How well do first-principles methods describe Cu5Mn2(PO4)4(OH)2 (P-1)?

### Volume
| source | value | notes |
|---|---|---|
| r2SCAN+U | 10.57 Å³/atom | calculated |
| experiment | 10.56 Å³/atom | diffraction |